Simulation summary

- CuO (space group No. 131), -1.6% uniaxial deformation along [100]: LDA theoretical bandgap energy 0.00 eV
- YSc3C2 (space group R-3m): r²SCAN theoretical bandgap energy 0.00 eV
- Cu₂VTeS₃ (space group No. 8), ε_biax = -0.75% in the (001) plane: HSE06+D3(BJ) theoretical bandgap energy 0.00 eV
- Rh₄Bi₄Se₃S (space group No. 146), +1.6% uniaxial deformation along [112̄0]: rSCAN theoretical bandgap energy 0.31 eV
- Rb₂ZnO₂ (space group No. 72): r²SCANh theoretical bandgap energy 3.44 eV
- Ag₃Tl₂BiO₆ (space group No. 12), +1.6% biaxial strain in (100), no Poisson relaxation: HSE06 theoretical bandgap energy 2.00 eV
- Cu₂Hg₂Sc₂TeS₅ (space group No. 1): HISS+SOC theoretical bandgap energy 1.93 eV
- Ti₄RuPd (space group No. 123), -3% biaxial strain in (001), no Poisson relaxation: HISS theoretical bandgap energy 0.00 eV
- Cs₂KYCl₆ (space group No. 225): HSE06 theoretical bandgap energy 6.54 eV
- Ga₂AlIn₄P₇ (space group No. 44): HSE06 theoretical bandgap energy 1.98 eV
- Cd₆MgS₇ (space group No. 160): AM05 theoretical bandgap energy 1.30 eV
- Zr5Si (space group Cmmm), on the lattice of Ta5Si: r²SCAN+SOC theoretical bandgap energy 0.00 eV
- MgCN₂ (space group No. 166), under +1.5% shear between [112̄0] and [11̄00]: PBE0 theoretical bandgap energy 5.90 eV
- Al₂Se₅ (space group No. 87), +1% biaxial strain in (001), no Poisson relaxation: HISS theoretical bandgap energy 2.63 eV
- HfZrCO (space group No. 123), at the lattice parameters of HfZrCN: PBEsol theoretical bandgap energy 0.00 eV
- La₂AuCu (space group No. 225): HSE06 theoretical bandgap energy 0.00 eV
- TlSe-type InGaTe2 (space group I4/mcm), at 2 GPa: PBEsol theoretical bandgap energy 0.00 eV
- NaSrInF₆ (space group No. 149), at 10 GPa: LDA (VWN) theoretical bandgap energy 5.58 eV
- Au₃ZnGa₂ (space group No. 123): vdW-DF theoretical bandgap energy 0.00 eV
- BaSrMgWO6 (space group F-43m): PBEsol theoretical bandgap energy 2.85 eV
- VRu₅ (space group No. 65): r²SCAN theoretical bandgap energy 0.00 eV
- 1T-PtS₂ (space group No. 164), ε_biax = -3% in the (101̄0) plane: HISS theoretical bandgap energy 1.44 eV [measured: unstrained PtS2 (P-3m1): band gap 0.95 eV]
- NiPt₃ (space group No. 166): MGGAC theoretical bandgap energy 0.00 eV
- LaRu₂GeSi (space group No. 107): r²SCAN+rVV10 theoretical bandgap energy 0.00 eV
- Fr₃At₂IBr₃Cl₃ (space group No. 8): M11 theoretical bandgap energy 7.65 eV
- Si₆GeC₅ (space group No. 157), under +3% shear between [11̄00] and [0001]: AM05 theoretical bandgap energy 1.35 eV
- Hf₃TeSe (space group No. 63): r²SCAN+D3(BJ) theoretical bandgap energy 0.00 eV
- A15 Mo₃Sn (space group No. 223), ε_biax = +1.6% in the (110) plane: PBEsol theoretical bandgap energy 0.00 eV
- In₅P₂As₃ (space group No. 119): PBEsol theoretical bandgap energy 0.00 eV [measured: In5P2As3 (alloy, F-43m): band gap 0.79 eV (film, 77 K, photoluminescence)]
- Ca₃LaY₃O₉ (space group No. 146): HISS+SOC theoretical bandgap energy 6.27 eV
- Hf₂GeS₄Se₂ (space group No. 8): DD-r²SCANH+SOC theoretical bandgap energy 1.04 eV
- KYSeS (space group No. 12): LDA theoretical bandgap energy 1.82 eV